Calculated properties

AgBiS2 (silver bismuth sulfide) in C2/c, no. 15 was studied in HSE06, where its calculated min. direct gap equals 1.85 eV. When ThNF (R-3m) is measured, the band gap is 3.0 eV (approximate experimental value). ThNF (thorium nitride fluoride) in P4/nmm, no. 129 was studied in HSE06, where its calculated min. direct gap equals 4.09 eV and its ρ_calc equals 9.19 g cm⁻³. When Cu2ZnSiS4 (orthorhombic wurtz-stannite, Pmn21) is measured, the density is 3.97 g/cm³ (calculated from X-ray cell). When Cu2ZnSiS4 (wurtz-stannite, Pmn21) is measured, the smallest direct gap is 3.32 eV (300 K). kesterite-type copper zinc silicon sulfide was studied in HSE06, where its calculated min. direct gap equals 2.98 eV, its ρ_calc equals 3.95 g cm⁻³ and its energy relative to competing phases equals -26 meV/atom. Hf7O10F8 in Pc, no. 7 was studied in HSE06, where its calculated min. direct gap equals 6.18 eV, its calculated band gap with SOC equals 6.15 eV, its ρ_calc equals 7.92 g cm⁻³ and its energy relative to competing phases equals 29 meV/atom. SrAl2O(BO3)2 in R32 was studied in HSE06, where its calculated min. direct gap equals 6.42 eV. AuBrCl2 in C2/c, no. 15 was studied in rev-vdW-DF2, where its calculated min. direct gap equals 0.90 eV. Within HSE06, YBiNb2O8 in C2 is found to have a calculated min. direct gap of 4.21 eV. Within HSE06, Li2BaGeO4 in I-42m, no. 121 is found to have a calculated min. direct gap of 5.73 eV and a ρ_calc of 4.61 g cm⁻³. In the lab, AgI (F-43m) shows a band gap of 2.82 eV (sphalerite, 300 K, direct). Within r2SCAN, gamma-silver iodide is found to have a calculated min. direct gap of 1.82 eV. BeWN2 in P63mc, no. 186 was studied in HSE06, where its calculated min. direct gap equals 2.02 eV. In experiments on BiO(IO3) (Pca21), the optical gap is 3.27 eV (indirect, hydrothermal photocatalyst powder, UV-vis diffuse reflectance Tauc). Within HSE06, BiO(IO3) (bismuth oxyiodate) in Pca21, no. 29 is found to have a calculated min. direct gap of 3.87 eV and a calculated band gap with SOC of 3.35 eV. In experiments on KCl (Fm-3m), the band gap is 8.7 eV. Within HSE06, B2 KCl in Pm-3m is found to have a calculated min. direct gap of 6.76 eV.